La1 Zn5 (No. 191) | r2SCAN meta-GGA | theoretical band-gap energy: 0.0 eV
Co6 Ta1 W1 (No. 187), in the ferromagnetic phase | DFT (PBE) | density of electronic states g(E) within roughly 0.2 eV on either side of the Fermi level: 0.870 states/eV per atom | spin polarisation near the Fermi level: 12.81 % | maximum atom-resolved spin moment: 0.365 μ_B
Al2 Ni1 Ta1 (No. 139) | PET-OMat-S (machine-learned potential) | K0: 139 GPa
C1 Hf1 N1 Nb1 (No. 160), [1-100] axis strained uniaxially by -1.5% | TPSS | theoretical band-gap energy: 0.0 eV
O6 Ru1 Sn1 Sr2 (No. 87), P = 5 GPa | optB88-vdW | density of electronic states g(E) within roughly 0.2 eV on either side of the Fermi level: 0.507 states/eV per atom | spin polarisation near the Fermi level: -99.67 % | maximum atom-resolved spin moment: 1.372 μ_B
Janus PtSSe (P3m1), P3m1 order with 50% unlike pairs | r²SCAN+D3(BJ) (remark: doubtful: it includes the strain energy of another functional's geometry) | energy difference ΔE with respect to the P3m1 arrangement having 25% dissimilar-atom pairs: -4.940 meV atom⁻¹
Al1 Hf1 N3 Ta1 (No. 156) | PET-OMat-S (machine-learned potential) | VRH shear modulus G: 123.3 GPa | Hill-averaged Young's modulus: 319.4 GPa | single-crystal elastic constant C11: 385.9 GPa | single-crystal elastic constant C12: 170.5 GPa | single-crystal elastic constant C13: 201.5 GPa | single-crystal elastic constant C33: 423.6 GPa
Cu1 O4 Sn3 (No. 99) | vdW-DF-cx | density of electronic states g(E) within roughly 0.2 eV on either side of the Fermi level: 0.221 states/eV per atom
scrutinyite-type tin dioxide | r2SCAN meta-GGA | VRH shear modulus G: 91.48 GPa | Hill-averaged Young's modulus: 238.1 GPa | energy relative to the rutile phase: 16.81 meV atom⁻¹; vs experiment: SnO2 (P42/mnm): shear modulus 101.7 GPa, Young's modulus 230 GPa (typical, dense ceramic)
Ag1 Al3 Sn1 (No. 8), P = 5 GPa | DFT (PBE) | density of electronic states g(E) within roughly 0.2 eV on either side of the Fermi level: 0.379 states/eV per atom
O4 Ta1 Ti1 (No. 113), (001) in-plane biaxial strain of -2.25%, no out-of-plane cell relaxation | SCAN (remark: doubtful: the gap is so narrow that the bands may be crossed or inverted) | theoretical band-gap energy: 0.1 eV
cobalt aluminide (No. 198), (111) plane strained biaxially by +1.5% | DFT (PBEsol) | density of electronic states g(E) within roughly 0.2 eV on either side of the Fermi level: 0.815 states/eV per atom | total energy per atom referenced to zero strain: 4.907 meV atom⁻¹ | mean biaxial stress (tension positive): 4.366 GPa
Li1 P1 Se2 (No. 9) | DFT (PBEsol) | min. optical phonon freq. at Γ (imag. as negative): 73.56 cm⁻¹
Ti3Ni4 (R-3) | DFT (PBE) | density of electronic states g(E) within roughly 0.4 eV on either side of the Fermi level: 0.918 states/eV per atom
ZrNCl, sheet | HSE06@PBE | E_vac − E_VBM: 7.1 eV
C40 vanadium disilicide (No. 181) | DFT-LDA | density of electronic states g(E) within roughly 0.2 eV on either side of the Fermi level: 0.575 states/eV per atom
corundum-type Mg4Ta2O9 (No. 165), (11-20) plane strained biaxially by -2.4% | DFT (PBEsol) (remark: doubtful) | hole effective mass mh* harmonically averaged over directions: 1.214 m0
zinc-blende ZnS (No. 216), (001) plane strained biaxially by +1% | Stillinger-Weber (force field) | min. optical phonon freq. at Γ (imag. as negative): 469.2 cm⁻¹
manganese selenide (No. 166), (11-20) plane strained biaxially by -1% | DFT (PBEsol) | cell volume per atom: 18 A^3/atom; vs experiment: unstrained MnSe (P63mc): volume 24.70 Å³/atom (diffraction)
β-gallium(II) sulfide (No. 194) | PBE+D3(BJ) | density: 3.918 g cm⁻³ | average nearest-neighbor distance: 2.342 Å | lattice constant a: 3.592 Å | unit-cell parameter c: 15.44 Å | mean S-site bond distance (CN = 3): 2.342 Å; vs experiment: density 3.8 g/cm³ (hexagonal, 298 K), a = 3.587, c = 15.504 Å (2H hexagonal (beta), X-ray diffraction)
GaAl3N4 (P3m1), +1.6% uniaxial strain along [0001], other dimensions held | GW (G0W0 from PBE) | theoretical direct band gap: 4.611 eV; vs experiment: Al0.75Ga0.25N (alloy, wurtzite, P63mc): band gap 5.25 eV (film, 300 K, deep-UV photoluminescence)
K1 Li1 O1 (No. 139) | DFT (PBEsol) | VRH shear modulus G: 9.85 GPa | Hill-averaged Young's modulus: 26.64 GPa | single-crystal elastic constant C11: 44.46 GPa | single-crystal elastic constant C12: 26.58 GPa | single-crystal elastic constant C13: 17.79 GPa
ordered GeS0.5Te0.5 (No. 8) | PBEsol+SOC | theoretical direct band gap: 0.536 eV
ordered InAs0.5Sb0.5 (No. 115) | HSE03+SOC (remark: doubtful: the gap is so narrow that the bands may be crossed or inverted) | theoretical direct band gap: 0.069 eV; vs experiment: InAs0.5Sb0.5 (alloy, zinc blende, F-43m): band gap 0.11 eV (film, 5 K, magneto-infrared transmission)
TiBiSc2O6 (R3) | CHGNet 0.3.0 (machine-learned potential) | K0: 125 GPa
InGa2Al3Sb6 (Cm) | DFT (PBEsol) | formation energy from the elements: -0.1 eV atom⁻¹
SiC (P3m1), +2.25% shear strain between [0001] and [1-100] | MACE-MPA-0 (machine-learned potential) | total energy per atom referenced to zero strain: 2.271 meV atom⁻¹ | shear stress: 3.065 GPa
C2 Hf1 Ta1 (No. 123) | DFT (PBE) | density of electronic states g(E) within roughly 0.2 eV on either side of the Fermi level: 0.272 states/eV per atom | Fermi-surface average of vF: 7.881 10⁵ m/s | VRH shear modulus G: 210.6 GPa | Hill-averaged Young's modulus: 506.0 GPa | single-crystal elastic constant C11: 547.8 GPa | single-crystal elastic constant C12: 179.6 GPa; vs experiment: C2 Hf1 Ta1 (alloy, Fm-3m): Young's modulus 549 GPa (95.7% dense)
Mo3 N4 Ti1 (No. 10) | DFT (PBEsol) | formation energy from the elements: -0.9 eV atom⁻¹
2H-tungsten ditelluride (No. 194), [1-100] axis strained uniaxially by +0.75% | HSE06@PBE | theoretical band-gap energy: 1.2 eV; vs experiment: WTe2 (1T'): band gap 0.06 eV (monolayer, film, epitaxial, approximate, spin-orbit gap, STS and ARPES)
Hf1 O8 Sn2 Zr1 (No. 89) | r2SCAN meta-GGA | theoretical band-gap energy: 3.6 eV
Ca1 O8 Pt3 Sr1 (No. 160) | DFT (PBE) (remark: doubtful: the k-points may have missed a band edge, or a crossing of bands) | theoretical band-gap energy: 0.8 eV